Calculations on GaSb in Immm with SCAN (remark: doubtful: it includes the strain energy of another functional's geometry) yield an energy difference ΔE with respect to the zincblende phase of 219.9 meV/atom.

Calculations on InGa2N3 in Cm (+2% biaxial strain in the (100) plane) with GFN1-xTB (tight binding) yield an energy relative to the unstrained structure of 5.095 meV/atom and an average of the two in-plane principal stresses (tension taken as positive) of 2.816 GPa.

With PBE+U, we obtain for AgMnAsO4 in P-1 a unit-cell edge length a of 6.119 Å, a lattice constant b of 6.878 Å and a cell parameter along the c axis of 10.11 Å.

With PET-OMat-S (machine-learned potential), we obtain for defect chalcopyrite MnGa₂S₄ an E_form of -0.68 eV/atom.

Calculations on BiTiO3 in R3m with DFT-PBE yield an atomic volume of 12.9 A^3/atom.

With DFT-PBE, we obtain for Sr₂RuSnO₆ in C2/m (+3% uniaxial strain along [001], other dimensions held) a mean density of states in a window of roughly ±0.2 eV centred on EF of 0.505 states/eV per atom, a spin polarization near EF of -99.79 %, a maximum atom-resolved spin moment of 1.404 Bohr magnetons and a uniaxial tensile stress (negative in compression) of 7.391 GPa.

With DFT-PBEsol, we obtain for Ag2NiSn in Pmmn (at 10 GPa) an atomic volume of 15.1 A^3/atom.

Calculations on Mo₂Si₅C₇ in R3m (+1% biaxial strain in the (0001) plane) with DFT-PBEsol yield a calculated E_gap of 0.00 eV.

Calculations on ScAlO₃ in Imma with DFT (r2SCAN) yield a direction-averaged hole mass mh (harmonic mean) of 1.312 m₀.

Calculations on La₂Pb in P6₃/mmc with PBEsol+SOC yield a mean density of states in a window of roughly ±0.2 eV centred on EF of 1.810 states/eV per atom.

With DFT-PBEsol, we obtain for Mo2C in Pbcn (+1% biaxial strain in the (001) plane) an atomic volume of 12.4 A^3/atom.

Experiment gives ZnO (F-43m) a band gap of 3.27 eV (zinc blende). Calculations on ZnO in F-43m with GW (G0W0 from LDA) yield a calculated minimum vertical band gap of 2.162 eV.

In the lab, BiSCl (Pnma) shows a volume of 25.79 Å³/atom (diffraction). With DFT (LDA), we obtain for demicheleite-(Cl) (BiSCl) an atomic volume of 23.7 A^3/atom.

With PBE0, we obtain for Al₃As₂Sb in I4̄m2 a calculated E_gap of 2.54 eV.

In experiments on unstrained SnCl2 (Pnma), the band gap is 3.9 eV. Calculations on cotunnite-type SnCl₂ in Pnma (+4.5% biaxial strain in the (100) plane, other dimensions held) with HSE06@PBE yield a calculated E_gap of 3.86 eV.

Calculations on PtCo₃Si₄ in Amm2 (+0.5% biaxial strain in the (010) plane) with DFT-PBEsol yield a unit-cell edge length a of 3.449 Å, a lattice constant b of 5.618 Å, a cell parameter along the c axis of 9.738 Å, a ρ of 8.524 g/cm^3, a mean distance to the closest neighbouring atom of 2.341 Å and a distance from cobalt to the closest atom in its first coordination shell of 2.307 Å.

With DFT-PBE, we obtain for ordered Zr₀.₂₅Ti₀.₇₅O₂ in C222 (+1.5% uniaxial strain along [010]) an energy relative to the unstrained structure of 0.808 meV/atom and a uniaxial tensile stress (negative in compression) of 1.576 GPa.

Calculations on SnSi₂O₆ in C222 with r2SCAN+SOC yield an atomic volume of 16.1 A^3/atom.

Experimentally, SrTiO3 (Pm-3m) has a volume of 11.85 Å³/atom (diffraction). Calculations on SrTiO3 in P63/mmc with rigid-ion Morse (force field) yield an atomic volume of 12.6 A^3/atom.

With DFT-PBEsol, we obtain for GaAl₆Sb₇ in I4̄m2 (+0.5% biaxial strain in the (001) plane) an average electron effective mass of 0.14 m₀.

When unstrained PbI2 (hexagonal, P-3m1) is measured, the band gap is 2.3 eV (300 K, direct). Calculations on 2H-PbI₂ (-0.75% biaxial strain in the (0001) plane) with GW (G0W0 from LDA) yield a calculated minimum vertical band gap of 3.120 eV.

With DFT (r2SCAN), we obtain for TiNbCN in P4/mmm an E_form of -1.23 eV/atom.

With DFT-PBEsol, we obtain for AuZn in Pm3̄m (on the lattice of CuZn) a C44 of 160.0 GPa and a Poisson's ratio (Voigt–Reuss–Hill average) of 0.419.

With MACE-MPA-0 (machine-learned potential), we obtain for Eu2AgCuAs2 in P-6m2 a lowest zone-center optical phonon frequency (negative if imaginary) of 51.06 cm^-1.

Calculations on ZrSSe in P6₃mc (at 1 GPa) with rev-vdW-DF2 yield a mean density of states in a window of roughly ±0.2 eV centred on EF of 0.248 states/eV per atom.

Calculations on TiVO4 in P-421m (+1.5% biaxial strain in the (001) plane) with DFT-PBE yield a calculated E_gap of 0.00 eV.

With DFT-PBE, we obtain for beta-GaAlO₃ in C2/m (remark: without LO-TO splitting) a highest phonon wavenumber at q = 0 (without LO–TO splitting) of 763 cm^-1.

With DFT-PBE, we obtain for Ba₂SrPbO in P4/mmm (+2.4% biaxial strain in the (001) plane) an atomic volume of 32.9 A^3/atom.

Calculations on HfSnS3Se in P3m1 (+2.4% uniaxial strain along [1-100]) with r2SCAN+rVV10 yield an average electron effective mass of 0.47 m₀.

Calculations on Ba₂PrSbO₆ in Fm3̄m with DFT-PBEsol (remark: doubtful: the average over energy may be far from the value at the Fermi level itself, and can even change the other way) yield a mean density of states in a window of roughly ±0.2 eV centred on EF of 0.574 states/eV per atom.

With PBE+U, we obtain for Mg₄InFeO₇ in P6₃/mmc a maximum atom-resolved spin moment of 4.320 Bohr magnetons.

Calculations on ordered Mg₀.₅Zn₀.₅O in Imma with DFT (LDA) yield an E_form of -2.38 eV/atom.